Simulation summary

formula & space group & functional & remark & atomic volume [Å³ per atom] & measured \\
\hline
Na$_4$LiSbO$_5$ & Cm & HSE06 & - & 12.8 & - \\
titanium tin bismuth nitride Ti$_4$SnBiN$_2$ & P$\bar{6}$m2 & MACE-MPA-0 (machine-learned potential) & - & 15.0 & - \\
CdZnGe2As4 & I-4 & SG4 & - & 23.6 & - \\
Ta-Ir-Co compound TaIr$_2$Co & Ama2 & PBEsol & - & 13.8 & - \\
vanadium iron cobalt boride VFeCo$_4$B$_8$ & C2/m & r2SCAN & - & 7.7 & - \\
scandium rhodium copper silicide ScRhCuSi$_2$ & I$\bar{4}$m2 & r2SCAN & - & 15.0 & - \\
cesium zinc arsenide CsZnAs & P4/nmm & PET-OMAD-S (machine-learned potential) & - & 27.4 & - \\
Mg4Sc4CoNi & Cmmm & SevenNet-l3i5 (machine-learned potential) & - & 20.1 & - \\
copper bismuth oxide CuBiO$_2$ & C2/m & r2SCAN & - & 17.2 & - \\
Cu$_4$C$_4$N$_4$SeS$_3$ & Cm & PBEsol & - & 17.2 & - \\
Cs2AlHF4 & P4/mmm & SevenNet-l3i5 (machine-learned potential) & - & 21.7 & - \\
Ca-Pd-Ag compound Ca$_5$PdAg$_4$ & P4/mmm & PBEsol & - & 23.4 & - \\
Fe-Ni compound Fe$_4$Ni$_5$ & I4/mmm & MACE-MPA-0 (machine-learned potential) & - & 11.4 & - \\
V2Cr2GaSe8 & Imm2 & r2SCAN & - & 21.4 & - \\
potassium hexafluoroarsenate & C2/m & MACE-MPA-0+D3(BJ) (machine-learned potential) & - & 16.1 & KAsF6 (R-3): volume 14.17 Å³/atom (291 K, diffraction) \\
MgPb3S3Se & Amm2 & r2SCAN & - & 25.3 & - \\
RaNa$_2$SiS$_4$ & I$\bar{4}$2m & MS-B86bl & - & 26.3 & - \\
ordered Cd$_{0.6}$Zn$_{0.4}$Se & Cm & r2SCAN & - & 26.2 & - \\
yttrium titanium oxide YTiO$_3$ & R3c & r2SCAN & - & 11.9 & YTiO3 (Pnma): volume 11.47 Å³/atom (127 K, diffraction) \\
Si$_3$CSn$_2$ & Cm & PBEsol & - & 20.1 & - \\
Mo4Ru5Rh3Co4 & Fmm2 & PET-OMat-S (machine-learned potential) & - & 13.4 & - \\
NaCdSbS$_3$ & C2/c & HSE06 & - & 24.0 & - \\
LiHfRhPb & F-43m & PBEsol+SOC & - & 16.7 & - \\
RbLiSnBrCl$_5$ & P1 & PBEsol & - & 30.2 & - \\
TaFeAs & P-62m & r2SCAN & doubtful: it relaxed to a cell whose proportions differ from the given one's by over 8% & 14.4 & - \\
Ba2Ag3HgGa6 & P-6m2 & HSE12s & - & 22.5 & - \\
La-Rh-Au compound La$_2$Rh$_2$Au & Cmmm & MACE-MPA-0 (machine-learned potential) & - & 23.5 & - \\
Nb$_2$Mo$_8$CuPtAl$_4$ & Cm & PBEsol & - & 15.1 & - \\
YTe2 & C2/m & PBEsol & - & 29.2 & - \\
yttrium iridium aluminum boride YIr$_3$AlB & P6$_3$/mmc & BEEF-vdW & - & 15.6 & - \\
ordered Sn$_{0.5}$Si$_{0.5}$ & P2$_1$ & MACE-MPA-0 (machine-learned potential) & - & 24.8 & - \\
Y-Pd-Ag compound Y$_3$PdAg$_2$ & P$\bar{3}$m1 & MACE-MPA-0 (machine-learned potential) & - & 23.5 & - \\